DFT results

crystal & space group & lab value & theory & result \\
\hline
K4ReO5 & I4 & - & DFT (r2SCAN) & magnetisation 0.066 T \\
TlCr3O8 & P-3 & - & r2SCAN+U & magnetisation 0.20 T \\
KLiRu2O8 & C2/m & - & DFT (r2SCAN) & magnetisation 0.12 T; spin polarisation at Fermi level 100 % \\
cubic MnNiRhSn & F$\bar{4}$3m, No. 216 & MnNiRhSn (L2_1 Heusler, Fm-3m): saturation moment per atom 1.01 μB & DFT (r2SCAN) & magnetisation 0.99 T; spin polarisation at Fermi level -55 % \\
orthorhombic Y$_{7}$Pd$_{2}$S$_{2}$ & Imm2, No. 44 & - & DFT (r2SCAN) & magnetisation 0.034 T; spin polarisation at Fermi level 14 % \\
orthorhombic Sr$_{6}$InAl$_{2}$ & Immm, No. 71 & - & DFT (r2SCAN) & magnetisation 0.019 T; spin polarisation at Fermi level 18 % \\
triclinic LiNp$_{5}$S$_{8}$ & P1, No. 1 & - & DFT (r2SCAN) & magnetisation 0.76 T \\
cubic Fe$_{3}$Si & Pm$\bar{3}$m, No. 221 & Fe3Si (Fm-3m): saturation magnetisation 1.24 T & DFT (r2SCAN) & magnetisation 1.90 T; spin polarisation at Fermi level -5 % \\
orthorhombic Ti$_{5}$NbPt$_{6}$ & Cmmm, No. 65 & - & DFT (r2SCAN) & magnetisation 0.097 T; spin polarisation at Fermi level 10 % \\
CrSbSe3 & P21/m & CrSbSe3 (Pnma): net moment 0.6 μB/atom (at 1.8 K, by magnetometry, on a polycrystal) & r2SCAN+rVV10 & magnetisation 0.29 T \\
orthorhombic Fe$_{5}$Ni$_{6}$Rh & Cmmm, No. 65 & - & DFT (r2SCAN) & magnetisation 1.68 T; spin polarisation at Fermi level -45 % \\
orthorhombic Pu$_{3}$I$_{3}$Cl$_{5}$ & Amm2, No. 38 & - & r2SCAN+rVV10 & magnetisation 0.15 T; spin polarisation at Fermi level 32 % \\
rhombohedral CaCd$_{2}$NpO$_{6}$ & R3, No. 146 & - & r2SCAN+U & magnetisation 0.082 T \\
monoclinic Na$_{2}$Ca$_{2}$NpO$_{6}$ & C2/m, No. 12 & - & DFT (r2SCAN) & magnetisation 0.071 T \\
monoclinic RaCr$_{5}$Se$_{8}$ & C2/m, No. 12 & - & DFT (r2SCAN) & magnetisation 0.61 T; spin polarisation at Fermi level 100 % \\
rhombohedral SrIrO$_{3}$ & R$\bar{3}$c, No. 167 & - & DFT (r2SCAN) & magnetisation 0.19 T; spin polarisation at Fermi level -91 % \\